Simulation summary

Formula; Space group; System; Method; Remark; Result; experiment
LiLuF4 (lutetium lithium fluoride); I41/a; -; GGA-PBEsol; -; "C33 172 GPa; C44 40.2 GPa; C66 21.3 GPa"; -
LuNiC2; Amm2; -; MS2; -; formation energy from the elements -0.26 eV per atom; -
C14 TiCr2; P63/mmc; -; vdW-DF-cx; -; formation energy from the elements -0.09 eV per atom; -
6H-B phase of Ba3NiSb2O9; -; at the r2SCAN-D3 optimized geometry; PBEsol+U; on the structure from r²SCAN+D3, of the electrons alone, at long wavelengths; "real part of the refractive index 2.18; birefringence magnitude 0.0512"; -
tetragonal potassium acid fluoride; -; -; r²SCAN; -; top Γ-point phonon frequency ν_max with the long-range dipole-dipole (LO-TO) correction 1697 cm-1; -
CsSmGeSe4; P212121; -; GGA-PBEsol; -; volume per atom 30.8 Å³ per atom; volume = 31.04 Å³/atom (298 K, diffraction)
tetragonal CsPb2Br5; I4/mcm; -; r²SCAN; -; "C33 15.5 GPa; C44 8.7 GPa; C66 15.6 GPa"; -
2H-aluminium nitride; -; -; r2SCAN+D4; -; ε_s 8.1; static permittivity = 8.8 (at 10 GHz)
BaHgSe2; Pmc21; using the r2SCAN-rVV10 relaxed structure; G₀W₀@PBE; -; calculated lowest direct bandgap 1.73 eV; band gap = 1.56 eV (optical diffuse reflectance spectroscopy)
chalcopyrite AISe; I-42d; -; SCAN; -; calculated lowest direct bandgap 0.25 eV; band gap = 1.18 eV
Ni; Fm-3m; -; MS2; -; net spin moment 0.80 μB per atom; saturation moment per atom = 0.6 μB (fcc)
ilmenite nickel titanium trioxide; -; -; BLYP; the highest of several in any direction; Γ-point LO phonon wavenumber 674 cm-1; -
chalcopyrite copper iron disulfide; -; -; r2SCAN+D3; D3 may have made this false; "lattice parameter a 5.232 Å; c lattice constant 10.329 Å"; a = 5.251 Å (tetragonal)
rhombohedral copper(I) ferrite; -; -; vdW-DF2; in its own antiferromagnetic order; net spin moment 0.00 μB per atom; saturation moment per atom = 1.25 μB (delafossite, rhombohedral, powder, in a saturating field, 8 K, pulsed-field magnetization)
CdI2-type iron diiodide; -; -; vdW-DF-cx; -; spin moment of iron 3.39 μB; ordered moment = 3.7 μB (for Fe)
B20 osmium monosilicide; -; -; RPBE; -; volume per atom 13.9 Å³ per atom; volume = 13.22 Å³/atom (diffraction)
layered LiVO2; R-3m; -; B3LYP; -; "lattice parameter a 2.945 Å; c lattice constant 14.624 Å"; a = 2.83, c = 14.87 Å (298 K)
L12 TaRh3; -; -; r²SCAN; -; net spin moment 0.00 μB per atom; -
calcite-type cobaltous carbonate; -; -; RPBE; -; "lattice parameter a 4.746 Å; c lattice constant 15.419 Å"; a = 4.68 Å (cobaltocalcite)
Zr5Pb3; P63/mcm; -; HSE06; -; volume per atom 23.3 Å³ per atom; volume = 23.04 Å³/atom (diffraction)
Fe2MnSi; Fm-3m; -; revTPSS; -; formation energy from the elements -0.43 eV per atom; -
PdGa; P213; -; SCAN; -; formation energy from the elements -0.67 eV per atom; formation enthalpy = -143 kJ/mol (give or take 0.024, by high-temperature direct synthesis calorimetry)
Cs2HgSn3Se8; P212121; -; HSEsol; -; formation energy from the elements -0.70 eV per atom; -
Ba2GdInSe5; Cmc21; -; r2SCANh; -; formation energy from the elements -1.96 eV per atom; -